Computed values

As measured, unstrained Bi2Br9Cs3 (trigonal (I), P-3m1) has a highest zone-centre phonon of 192 cm⁻¹ (powder, 300 K, Raman). We ran PBEsol on Bi2Br9Cs3 perovskite (uniaxial strain ∥ [1-100]: +3%) (remark: without LO-TO splitting) and found that its top zone-centre optical mode is 187 cm⁻¹.

We ran GFN1-xTB (tight binding) on Ge3Si2C3 (Pm) (+2.4% biaxial strain in the (100) plane) and found that its DOS within ~0.2 eV of EF is 0.041 states/eV per atom, its strain-induced change in total energy is 9.985 meV atom⁻¹ and its average in-plane normal stress (+ tensile, − compressive) is 4.435 GPa.

When Ge5SnN8 (Pm) (-0.5% biaxial strain in the (100) plane) is calculated with PBE, the a-axis lattice constant is 8.208 Å, the b-axis length is 3.154 Å, the length of lattice vector c is 8.242 Å, the crystallographic density Dx is 5.284 g/cm³, the mean nearest-neighbour distance is 1.864 Å and the minimum distance from Sn to its nearest neighbors is 1.977 Å.

We ran PBEsol on CN2Nb2Ti (I4mm, no. 107) (remark: doubtful: it includes the strain energy of another functional's geometry) and found that its E_f is -1.24 eV per atom.

We ran PBE on InBSb2 (P-4m2) and found that its frequency of the lowest Γ-point optical mode (negative values denote imaginary frequencies) is 52.36 cm⁻¹.

Experiment gives BN (hexagonal (h-BN), P63/mmc) a smallest direct gap of 6.4 eV (film, 300 K, photocurrent spectroscopy). We ran LDA on BN (P-6m2, no. 187) (+1% biaxial strain parallel to (0001)) and found that its calculated direct gap Eg,dir is 4.206 eV.

We ran PET-OMAD-S (machine-learned potential) on Li6O6Te (R-3, no. 148) (+1.2% biaxial strain parallel to (0001)) and found that its strain-induced change in total energy is 1.150 meV atom⁻¹ and its average in-plane normal stress (+ tensile, − compressive) is 1.499 GPa.

We ran r2SCAN on GeO3Zr (P4mm, no. 99) and found that its crystallographic density Dx is 5.012 g/cm³, its mean nearest-neighbour distance is 2.048 Å, its a-axis lattice constant is 4.009 Å, its length of lattice vector c is 4.366 Å and its avg. NN distance at the Ge site (4 neighbors) is 2.282 Å.

When paraelectric CsH2O4P (+0.75% biaxial strain parallel to (001)) is calculated with HSE06@PBE, the calculated direct gap Eg,dir is 6.933 eV.

When β-GaSe (P63/mmc) (+2.4% biaxial strain in the (0001) plane) is calculated with LDA, the strain-induced change in total energy is 9.414 meV atom⁻¹ and the average in-plane normal stress (+ tensile, − compressive) is 2.667 GPa.

When ilmenite NaO3Sb is calculated with LAK (remark: doubtful), the direction-averaged hole mass mh (harmonic mean) is 4.174 mₑ.

When Ba3H7Re (P6_3/mmc, no. 194) is calculated with rVV10 (remark: doubtful: it includes the strain energy of another functional's geometry), the E_f is -0.39 eV per atom.

When Cd5SeTe4 (I4/mmm) (+2% uniaxial strain along [110], other dimensions held) is calculated with PBEsol, the DOS within ~0.2 eV of EF is 0.448 states/eV per atom, the strain-induced change in total energy is 2.897 meV atom⁻¹ and the uniaxial stress (tension positive) is 1.868 GPa.

As measured, unstrained CuAlCr4S8 (F-43m) has an ordered moment of 2.2 μB (for Cr, 2 K, powder neutron diffraction). When CuAlCr4S8 (F-43m) (+2% biaxial strain in the (111) plane) is calculated with rSCAN, the largest on-site spin moment is 2.809 Bohr magnetons.

When CoCu2MnO4 (I-4m2, no. 119) is calculated with PET-OMat-S (machine-learned potential) (remark: doubtful: it relaxed to a cell whose proportions differ from the given one's by over 8%), the bulk modulus is 123 GPa.

In the lab, Fe (Im-3m) shows a volume of 11.77 Å³/atom (300 K, diffraction). We ran PBE on Fe (Fm-3m) (remark: doubtful) and found that its cell volume per atom is 10.4 A^3/atom.